Computed values

Calculations on a LuNi2B2C(1 0 0) slab [I4/mmm, #139] (3.4 Å film) with DFT-PBE (remark: doubtful: it includes the strain energy of another functional's geometry) yield a surface energy of 2.3 J m-2.

With HSE06@PBE, we obtain for a SrH2(1 1 1) slab [Fm-3m, #225] (10.2 Å film) a VBM depth below vacuum of 4.8 eV.

With r²SCAN+rVV10, we obtain for a double perovskite Ba2YNbO6(1 1 0) slab (6.0 Å film) a VBM depth below vacuum of 5.2 eV.

With PBE+D3(BJ), we obtain for a sheet of Ga3Se2S [Cm, #8] (1 layer) (remark: doubtful) a harmonic mean of the directional hole effective masses of 2.291 mₑ.

With DFT-PBEsol, we obtain for a polar orthorhombic ZrO2(1 0 0) slab (10.5 Å film) (remark: doubtful: the cells may differ in a second way, such as a distortion that only some of them made, so their differences needn't come from the stated change) a mean NN distance of 2.022 angstrom and a closest atom–atom distance of 2.011 angstrom.

Calculations on HfTiZr2O8 [P-1] with DFT-PBEsol (remark: doubtful: the cell and its end members may not have kept one structure) yield a ΔH_mix relative to HfZrO4 (P21/c) and TiZrO4 (P21/c) of 8.171 meV atom⁻¹.

Calculations on a sheet of ordered Sn0.5Ge0.5Se2 with DFT-PBEsol yield a conduction band minimum below the vacuum level of 5.5 eV.

Calculations on a sheet of beta-GaSe [P63/mmc, #194] (1 layer) with HSE06@PBE yield a calculated Eg^dir of 2.996 eV. Experiment gives bulk GaSe (P63/mmc) a smallest direct gap of 1.97 eV (powder, diffuse reflectance).

With PBE+D3(BJ), we obtain for SiV2MoO10 [P-4, #81] a volume per atom of 13 Å³/atom.

With DFT (LDA), we obtain for PbSbAsO6 [P312, #149] a longitudinal wave speed cL in a polycrystal of 5.183 km/s, a transverse sound velocity vt of the polycrystalline aggregate of 2.757 km/s and a Debye temperature derived from elastic moduli of 386.8 K.

With MACE-MPA-0 (machine-learned potential), we obtain for Ni substituting for vanadium in V2N3 [P-3m1, #164] (1 in 14) an energy of substitution of 2.7 eV.

Calculations on Al substituting for Si in VSiC2 [P3m1, #156] (1 in 9) with SevenNet-l3i5 (machine-learned potential) yield an energy of substitution of 0.2 eV.

Calculations on Bh CoPt [P-6m2] with MACE-MPA-0 (machine-learned potential) yield a G_VRH of 93.85 GPa, a Young's modulus (Voigt–Reuss–Hill average) of 248.0 GPa, an elastic stiffness constant C11 of 390.5 GPa, an elastic stiffness constant C12 of 191.3 GPa, an elastic stiffness constant C13 of 142.4 GPa and an elastic stiffness constant C33 of 357.2 GPa. As measured, CoPt (phase not stated) has a Young's modulus of 196.13 GPa (tempered after quenching, partly ordered).

Calculations on NiAs-type CrSb [P63/mmc, #194] with DFT-PBE yield a volume per atom of 20 Å³/atom. Experimentally, it has a volume of 19.88 Å³/atom (diffraction).

Calculations on a sheet of VSe2 with PW91 (remark: doubtful) yield a work function of 5.2 eV.

With DFT-HSE06, we obtain for CdZn2In2O6 [R3m] a calculated widest DOS gap near the Fermi level EF of 1.899 eV and a calculated highest occupied to lowest unoccupied eigenvalue gap of 1.899 eV.

With PET-OMAD-S (machine-learned potential), we obtain for ordered Ga0.5Al0.5Sb [R3m, #160] a volume per atom of 29 Å³/atom.

With DFT (LDA), we obtain for the (010) surface of Ag3Zn [C2/m] (5.7 Å film) a mean NN distance of 2.605 angstrom, a slab thickness d between the centres of the outermost atoms of 4.174 angstrom and a closest atom–atom distance of 2.580 angstrom.

With DFT (LDA), we obtain for a 4H-SiC(10-10) slab (5.3 Å film, hydrogen-capped) a calculated Eg of 3.2 eV. In experiments on bulk SiC (4H, P63mc), the band gap is 3.26 eV (300 K).

With r²SCAN+rVV10, we obtain for CoCl2 [C2/m, #12] a largest on-site spin moment of 2.597 μ_B. Measurements on CoCl2 (rhombohedral, R-3m) find an ordered moment of 3.1 μB (for Co, neutron diffraction).

Calculations on an Ag3PS4(1 0 0) slab [Pmn21, #31] (7.5 Å film) with DFT-PBE yield a VBM depth below vacuum of 5.7 eV.

With PET-OMat-S (machine-learned potential), we obtain for a neutral Si vacancy (site 1 of 2) in HfZrSi2O8 [I-4m2] (36-atom cell, from the pure elements) a defect formation enthalpy ΔHf of 14.6 eV.

With DFT-PBE, we obtain for a neutral Pb antisite on the Ba site in Ba2PbTiO6 [P4mm, #99] (40-atom cell) an average outward displacement of the defect's nearest neighbors of 0.016 angstrom and a displacement d_max of the most displaced host atom of 0.119 angstrom.

Calculations on a zinc blende FeN(1 1 0) slab (10.5 Å film) with vdW-DF-cx (remark: doubtful) yield a density of states within about 0.2 eV of the Fermi energy of 0.813 states/eV per atom.